Calculated properties

Na₄Ag₄SeSTe₂ (space group I4mm, no. 107), +2.4% biaxial strain parallel to (001) by r2SCAN => computed band-gap energy 0.66 eV
CoCuAl₂ (space group Cmme, no. 67) by PBE => DOS near EF (about ±0.2 eV) 0.117 states/eV per atom
D022-TiGa3 (space group I4/mmm), -1% uniaxial strain along [110] by PBE => DOS near EF (about ±0.2 eV) 0.364 states/eV per atom, mean Fermi velocity ⟨vF⟩ 5.530 10⁵ m/s, E_strained − E_unstrained 1.386 meV per atom, uniaxial stress (tension positive) -2.464 GPa
RuIrCo2 (space group C2/m), +0.8% uniaxial strain along [010] by PBE (remark: doubtful) => net magnetization 0.64 Bohr magnetons per atom
NaMn₇O₇F (space group P3m1, no. 156), -1.6% uniaxial deformation along [0001] by PBE (remark: not the ground state) => cell length a 3.474 Å, c lattice constant 21.49 Å, calculated density 3.982 g/cc, mean nearest-neighbour (NN) spacing 2.077 Å, shortest Mn–X distance (X in the first shell) 2.055 Å, longest Mn–neighbour distance in the first coordination sphere 2.131 Å
PbSi7C8 (space group P3m1), -3% uniaxial strain along [0001], other dimensions held by MACE-MPA-0 (machine-learned potential) => E_strained − E_unstrained 14.97 meV per atom, uniaxial stress (tension positive) -14.14 GPa
LaYTa₂O₈ (space group P2, no. 3) by PBE => computed smallest direct gap 4.210 eV
rock salt ZrN by LDA => volume 11.6 A^3/atom [expt.: volume = 11.99 Å³/atom (diffraction)]
AuBiO2 (space group P4mm) by PBE+D3(BJ) => cell length a 4.054 Å, c lattice constant 3.776 Å, calculated density 11.72 g/cc, mean nearest-neighbour (NN) spacing 2.310 Å
rutile MgF₂ by PBE => calculated density 3.058 g/cc, mean nearest-neighbour (NN) spacing 2.010 Å, cell length a 4.684 Å, c lattice constant 3.084 Å, mean Mg-site bond distance (CN = 6) 2.016 Å [expt.: density = 3.18 g/cm³ (sellaite), a = 4.62 Å (tP6)]
InB7N8 (space group Cm) by r²SCAN+rVV10 (remark: doubtful: so small a gap may close between the k-points) => computed band-gap energy 0.02 eV
LiNiOS (space group R3m, no. 160), at 16 GPa by WC => DOS near EF (about ±0.2 eV) 0.480 states/eV per atom, mean Fermi velocity ⟨vF⟩ 3.112 10⁵ m/s
YGaAlN₃ (space group Imm2, no. 44), in the InGaAlN₃ lattice by PBE => orientationally averaged effective hole mass (harmonic average) 0.584 m0
MgCd₂ZnO₄ (space group P3m1, no. 156) by revPBE => volume 15.1 A^3/atom
Zn₂GeSiN₄ (space group P2₁, no. 4), -3% biaxial strain parallel to (001) by MACE-MPA-0 (machine-learned potential) => volume 10.8 A^3/atom
Ag₃Cu₃Sn₂ (space group Pmm2, no. 25) by r2SCAN => cell length a 4.512 Å, b-axis length 5.888 Å, c lattice constant 4.998 Å, calculated density 9.399 g/cc, mean nearest-neighbour (NN) spacing 2.761 Å, shortest Sn–X distance (X in the first shell) 2.766 Å
Ag₄PdAuSn₂ (space group Pm, no. 6) by SevenNet-l3i5 (machine-learned potential) => Voigt–Reuss–Hill shear modulus 12.47 GPa, Hill-averaged Young's modulus 35.83 GPa, Voigt-Reuss-Hill Poisson ratio ν_VRH 0.436, longitudinal acoustic velocity (polycrystalline average) 3.205 km s⁻¹, speed of sound (shear waves, polycrystal) 1.080 km s⁻¹, elastic Debye temperature θD 137.4 K
GaTe, 2D slab by HSE06@PBE => computed band-gap energy 2.18 eV
Hg₆SSe₅ (space group Cm, no. 8) by LDA => heat of formation -0.20 eV atom⁻¹
YNbCoAu (space group Amm2), at 3 GPa by r2SCAN => volume 18.3 A^3/atom
SiP, 2D slab by PBEsol => CBM depth below vacuum 3.98 eV
antifluorite Rb₂S, at 1.5 GPa by GW (G0W0 from LDA) => computed smallest direct gap 4.102 eV
fcc Au by PW91 => volume 18.4 A^3/atom [expt.: volume = 16.88 Å³/atom (293 K, diffraction)]
BiSbTe₃, 2D slab, +1% in-plane biaxial strain by PBEsol+D3(BJ) => computed band-gap energy 0.74 eV